crystal & space group & case & theory & remark & result & experimental value \\
\hline
RhAsTe & P2_1/c & (010) surface plane, 6.2 Å film & r2SCAN & - & E_surf 1.00 J/m^2 & - \\
perovskite YGaO3 & Pnma & Ge substitutional on O (GeO) (4-fold site), 1 in 24 & r2SCAN & - & energy of substitution 10.12 eV & - \\
Pt5Au & P4/mmm & Ni substituting for Pt (site 3 of 3), 5% Ni & HSE06 & - & maximum atom-resolved spin moment 1.460 μ_B & - \\
Au2Zn2In & P4/mbm & (100) surface plane, 11.7 Å film & r²SCAN+SOC & - & work function Φ 4.54 eV & - \\
HfPd9Zn2 & P4/mmm & Cu substituting for Pd (site 3 of 4), 1 in 18 & PBEsol & - & energy of substitution -0.04 eV & - \\
BeZnSe2 & Pmc2_1 & (010) surface plane, 19.8 Å film & LDA & - & CBM depth below vacuum 3.65 eV & - \\
CaMgGa3 & I-4m2 & - & PBEsol & - & elastic tensor component C33 120.5 GPa; elastic tensor component C44 41.90 GPa; Poisson's ratio from the Hill-averaged bulk and shear moduli 0.214; longitudinal sound velocity vl (polycrystalline) 4.833 km s⁻¹; speed of sound (shear waves, polycrystal) 2.916 km s⁻¹; elastic Debye temperature θD 351.6 K & - \\
Mn4AlC2As & P-6m2 & (11-20) surface plane, 7.3 Å film & HSE06 & - & N(E) within ~0.2 eV of EF 0.307 states/eV per atom; spin polarisation in the vicinity of the Fermi level 12.52 %; maximum atom-resolved spin moment 3.123 μ_B & - \\
TaNb2Al9 & C2/m & (100) surface plane, 4.3 Å film & r2SCAN & - & E_surf 2.35 J/m^2 & - \\
Sr4SiGeO8 & Cmmm & - & PBEsol & doubtful & mh* (harmonic average over directions) 1.353 m0 & - \\
LaNi2SbN & Cmcm & - & PBEsol+DMFT & - & maximum long-time d-shell magnetic moment in the paramagnetic phase 0.096 μ_B; maximum equal-time d-shell moment 1.036 μ_B; quasiparticle mass enhancement 1/Z 1.392 & - \\
BaCaCdAs2 & Cmc21 & (110) surface, 8.6 Å film & r²SCAN+D3(BJ)-ATM & - & ionisation energy 3.13 eV & - \\
BaSr3Pd & I4mm & (100) surface plane, 12.1 Å film & r²SCAN+SOC & doubtful: it includes the strain energy of another functional's geometry & E_surf 0.39 J/m^2 & - \\
YCoSb2 & P4/nmm & (101) surface plane, 7.8 Å film & v2-sregTM & - & net magnetization 0.26 μB/atom & - \\
Hf2NbPd9 & P4/mmm & - & AM05 & - & N(E) within ~0.4 eV of EF 0.766 states/eV per atom & - \\
Ag8Al & I4/mmm & - & HSE06 & doubtful: it includes the strain energy of another functional's geometry & formation enthalpy -0.02 eV atom⁻¹ & - \\
BaCaFeN2 & C2/m & (010) surface, 4.9 Å film & r2SCAN & not the ground state & net magnetization 0.60 μB/atom & - \\
Cd3ZnSe3Te & Pm & neutral Zn-on-Cd antisite defect (ZnCd) (site 1 of 3), 32-atom cell & B1WC & - & calculated largest spacing between adjacent energy levels near the Fermi level 1.401 eV; calculated ε(lowest unoccupied) − ε(highest occupied) 1.401 eV & - \\
Co2Ni & I4/mmm & (110) surface plane, 5.2 Å film & PBEsol & - & average distance from each atom to its closest neighbor 2.404 Å; distance between the top and bottom atomic planes of the slab 3.389 Å; shortest interatomic distance 2.397 Å & - \\
Ba4Zn2AsP3 & P1 & - & N12 & - & calculated energy band gap 0.32 eV & - \\
2H-WS2 & P63/mmc & Zr substituting for W, 1 in 8 & DD-r²SCANH & doubtful: the moment doesn't fit the electron count, so bands are partly filled on this k-mesh & M_tot per cell 1.5 μ_B; maximum atom-resolved spin moment 0.257 μ_B & - \\
orthorhombic LaTiO3 & Pnma & - & r²SCAN+SOC & - & N(E) within ~0.4 eV of EF 0.477 states/eV per atom & - \\
SrAc2S2H4 & I4/mmm & - & r²SCAN+SOC & - & mh* (harmonic average over directions) 0.487 m0 & - \\
SrCrF6 & R-3m & (11-20) surface plane, 7.1 Å film & r2SCAN & - & CBM depth below vacuum 7.36 eV & - \\
NbVCo2Ge2 & Pm & neutral Nb-on-V antisite (site 2 of 4), 48-atom cell, from the pure elements & r²SCAN+rVV10 & - & defect formation energy -0.42 eV & - \\
Ba3Ti2MnO9 & P-3m1 & neutral Ti vacancy defect (VTi), 30-atom cell, from the pure elements & r²SCAN+rVV10 & doubtful: it includes the strain energy of another functional's geometry & defect formation energy 14.02 eV & - \\
Ga3Al3P4As2 & P3m1 & neutral Ga vacancy defect (VGa) (site 1 of 3), 48-atom cell, from the pure elements & PBEsol & - & defect formation energy 4.23 eV & - \\
manganese aluminium boride MAB phase & - & - & MS-B86bl & - & N(E) within ~0.4 eV of EF 0.433 states/eV per atom; spin polarisation in the vicinity of the Fermi level 0.47 %; maximum atom-resolved spin moment 0.234 μ_B & ordered moment = 0.71 μB (for Mn, at 1.6 K, by neutron diffraction) \\
La3Ga4Cl & I4/mcm & Al substituting for Ga, 1 in 16 & MACE-MPA-0 (machine-learned potential) & - & energy of substitution 0.40 eV & - \\
In2Ga4N5As & P3 & - & r2SCAN & - & a-axis length 5.957 Å; length of lattice vector c 5.531 Å & - \\
CaNiGa4 & Pmma & (001) surface plane, 6.8 Å film & HSE06 & doubtful & work function Φ 3.54 eV & - \\
La2ZnVO6 & R-3 & - & HSE12 & - & net magnetization 0.10 μB/atom & - \\